{"formula": "InGaAs2", "sg": "P3m1, No. 156", "xc": "PET-OMAD-S (machine-learned potential)", "compression modulus [GPa]": 58}
{"formula": "NbFeP", "sg": "F-43m, No. 216", "xc": "BLYP", "compression modulus [GPa]": 183}
{"formula": "SnGe", "sg": "F-43m", "case": "at 4 GPa", "xc": "vdW-DF-C09", "compression modulus [GPa]": 69}
{"formula": "ZrGe", "sg": "Fm-3m, No. 225", "xc": "PBE", "compression modulus [GPa]": 110}
{"formula": "cubic SrSnO3", "xc": "rigid-ion Morse (force field)", "compression modulus [GPa]": 155}
{"formula": "GaAl3Sb4", "sg": "P-4m2", "xc": "LDA", "compression modulus [GPa]": 56}
{"formula": "K2Na2PBr", "sg": "P4mm", "xc": "PET-MAD-S 1.6 (machine-learned potential)", "compression modulus [GPa]": 16}
{"formula": "HfTaGe2", "sg": "P4/mmm, No. 123", "xc": "rev-vdW-DF2", "compression modulus [GPa]": 132}
{"formula": "Mn4N", "sg": "Pm-3m, No. 221", "xc": "SevenNet-l3i5 (machine-learned potential)", "compression modulus [GPa]": 177}
{"formula": "ScInN2", "sg": "R-3m, No. 166", "xc": "PBEsol", "compression modulus [GPa]": 196}
{"formula": "Ge4PbC3", "sg": "P3m1", "xc": "GFN1-xTB (tight binding)", "compression modulus [GPa]": 102}
{"formula": "Ba2FeSnO6", "sg": "Cmmm", "xc": "PET-OMat-S (machine-learned potential)", "remark": "doubtful", "compression modulus [GPa]": 121}
{"formula": "Zr4CP4", "sg": "I4/mmm, No. 139", "xc": "PET-OMAD-S (machine-learned potential)", "remark": "doubtful: the cell is unstable against strain in DFT", "compression modulus [GPa]": 90}
{"formula": "YScTi2O6", "sg": "P21/c, No. 14", "xc": "MACE-MPA-0 (machine-learned potential)", "compression modulus [GPa]": 137}
{"formula": "nantokite (CuCl)", "xc": "PBEsol", "compression modulus [GPa]": 64, "expt.": "bulk modulus = 38.1 GPa (powder, high-pressure neutron diffraction)"}
{"formula": "rock-salt LiH", "xc": "PBE", "compression modulus [GPa]": 35, "expt.": "bulk modulus = 34.24 GPa (B1 (NaCl type))"}